Calculated properties

MACE-MPA-0 (machine-learned potential) predicts that Ti2Ge2TeO [P4mm] has a cell volume per atom of 16.6 A^3/atom. r2SCAN meta-GGA gives Ti2LiYO6 [Pmn21] a cell volume per atom of 10.8 A^3/atom. PET-MAD-S 1.6 (machine-learned potential) predicts that Cs2LiInI6 [P4/mmm] has a cell volume per atom of 42.7 A^3/atom. GFN1-xTB (tight binding) predicts that monoclinic titanium monoxide (+1% biaxial strain parallel to (001)) (remark: doubtful: it relaxed to a cell whose proportions differ from the given one's by over 8%) has a cell volume per atom of 10.9 A^3/atom. Measurements on unstrained TiO (C2/m) find a volume of 10.80 Å³/atom (diffraction).